rhombohedral AlGaO₃ in R3c, rhombohedral, +3.6% biaxial strain in (0001), no Poisson relaxation | DFT (LDA) | theoretical band gap: 3.38 eV [measured: AlGaO3 (alloy, R-3c): band gap 6.45 eV (film, XPS energy-loss onset)]
monoclinic CoNiSi₄ in C2/m, monoclinic, under uniaxial strain of -3.6% in the [100] direction | DFT-PBEsol | lattice constant a: 12.06 Å | lattice constant b: 3.789 Å | lattice constant c: 6.611 Å | density: 5.117 g/cm³ | mean distance to the nearest neighbour: 2.267 Å | shortest distance from Ni to its first shell of neighbours: 2.272 Å
tetragonal NiF₂ in P4₂/mnm, tetragonal, in the MnF₂ lattice | HSE03 | theoretical band gap: 5.46 eV
manganotapiolite (MnTa₂O₆) | DFT (r2SCAN) | magnetic moment: 0.56 μB/atom
GeSi5C6 in P3m1, on the lattice of SnSi5C6 | GFN1-xTB (tight binding) | shear modulus (Hill average): 129.8 GPa | Young's modulus (Hill average): 316.4 GPa | elastic constant C11: 378.0 GPa | elastic constant C12: 113.7 GPa | elastic constant C13: 73.18 GPa
Li2Br3 in R-3c | DFT (r2SCAN) (remark: doubtful: it includes the strain energy of another functional's geometry) | formation energy: -1.31 eV/atom
SnSiO4 in P-6m2 | SevenNet-l3i5+D3(BJ) (machine-learned potential) | formation energy: -1.97 eV/atom
TaMoS4 in P-6m2 | DFT (LDA) | bulk modulus: 68 GPa